Ca6TiO8 [Fm-3m], (311) surface
functional: r2SCAN
surface energy: 1.38 J m⁻²

Ba2Si3 [Cmcm]
functional: r2SCAN
calculated density: 4.33 g cm⁻³
E_hull (compound itself excluded from the hull): 24 meV atom⁻¹
cohesive energy: 4.09 eV atom⁻¹
DOS at E_F: 0.40 per eV per atom

Ta5B12 [R-3m], no spin
functional: optB86b-vdW
volume: 9.4 Å³ per atom

InAlO3 [P63/mmc]
functional: a model fitted to full electron-phonon transport (PBEsol, on bands fitted to HSE06's)
maximum p-type power factor (direction-averaged, from a model fitted to full matrix elements): 12 μW/(cm K²)

MoSb14O24 [P1]
functional: r2SCANh
volume: 18.2 Å³ per atom

Sr3Ag4Ga4 [Immm]
functional: r2SCAN
calculated bandgap: 0.00 eV

CaBi2Te4 [R-3m]
functional: vdW-DF3-opt2
volume: 34.0 Å³ per atom

ScMo2O6 [P42/mnm], (211) surface
functional: r2SCAN
work function Φ: 4.61 eV

ordered Sb2Te1.5S1.5 [Pmc21]
functional: HSE06+D3
formation energy from the elements: -0.17 eV atom⁻¹

CuInTe2 [I-42d], temperature: 300
functional: HSE06
HSE06 κ_ph(300 K) along the crystallographic c axis from the Peierls–Boltzmann equation: 7.05 W/mK
experiment: thermal conductivity 4.8 W/(m K) (300 K, less the electrons' part)

ZnBe3Te4 [P-43m], temperature: 300, mass of: Zn, mass: 112.4
functional: Boltzmann equation in r2SCAN, with Zn's mass set to 112.4
orientation-averaged phonon thermal conductivity at room temperature from the Boltzmann transport equation using r²SCAN and a modified mass for one element: 17.95 W/mK
lattice thermal conductivity along the most conductive direction at room temperature (BTE, r2SCAN, atomic mass of one element changed): 17.95 W/mK
κ_lat along the lowest-conductivity axis (T = 300 K, BTE, r²SCAN, mass of one atomic species changed): 17.95 W/mK
ratio of κ_ph along the most conductive direction to that along the least conductive at room temperature with one element assigned a different mass (Boltzmann transport, r²SCAN meta-GGA): 1.00
κ_lat (avg., isotopically pure, 300 K, r2SCAN-BTE, mass of one element modified): 20.16 W/mK
mean relative phonon linewidth at room temperature (BTE, r2SCAN, one element's mass changed): 0.49 %

ZrZn [Pm-3m]
functional: r2SCAN+rVV10
formation energy from the elements: -0.32 eV atom⁻¹

hexagonal zinc sulfide
functional: derived from AMSET without the carriers' screening of phonons (r2SCAN's bands fitted to HSE06's, with spin-orbit coupling), and from the phonons' Boltzmann equation (r2SCAN+rVV10)
p-type zT_max at 600 K with κ_lat extrapolated from 300 K: 0.0479

TiSi2O6 [C2/c]
functional: Boltzmann equation in r2SCAN
Wigner coherence term as a fraction of the total lattice thermal conductivity at room temperature (r2SCAN, Boltzmann transport): 4.52 %
mean relative phonon linewidth at room temperature (r2SCAN): 1.2 %

GdCr3(BO3)4 [R32]
functional: HSE06 with independent particles, at long wavelengths
static-limit birefringence Δn(0) at the HSE06 independent-particle level: 0.069
n(0) (HSE06, IPA): 1.87

Ca2TbRuO6 [P21/c], (010) surface
functional: r2SCAN
surface energy: 1.33 J m⁻²

ordered Hf0.5Zr0.5N [P4/mmm], (110) surface
functional: r2SCAN
work function Φ: 2.10 eV

BiSiTe3 [P-31m], (0001) surface
functional: r2SCAN+rVV10
surface energy: 0.13 J m⁻²

Pt5AlP [P4/mmm]
functional: r2SCAN, for the best-conducting or the mean polarisation
remark: above a zero of ε1 at 0.50 eV that is too damped to count
E_pl of the lowest plasmon mode (best-conducting or average polarization): 18.86 eV

ScHfN [P3m1], (10-13) surface
functional: PBEsol
surface energy: 1.83 J m⁻²

Zr4GaC2 [Cmcm]
functional: fully quasi-harmonic phonons in HSE06 (with r2SCAN's k-mesh correction)
average linear thermal expansion coefficient at room temperature (HSE06, full QHA): 6.4 ppm/K

Sr2ZnOsO6 [P21/c], gap: HSE06, wavelength: 193, period: 100, width: 30, height: 150
functional: r2SCAN, with independent particles
real part of the film's complex refractive index at 193 nm: 2.28
film k at 193 nm: 0.84

Ho2SBr2 [R-3m]
functional: r2SCAN, with a whole hole
X-ray absorption cross section at the first maximum of the sulfur K edge in the full-core-hole approximation: 0.147 Mb
position of the first S K-edge XANES peak (full core hole): 2473.35 eV
position of the first maximum in the first derivative of the full-core-hole S K-edge XAS spectrum: 2472.7 eV
position of the sulfur K-edge absorption maximum in the full core-hole (FCH) approximation: 2476.2 eV

SrCu5P3 [Cmcm], (131) surface
functional: r2SCAN
surface energy: 0.91 J m⁻²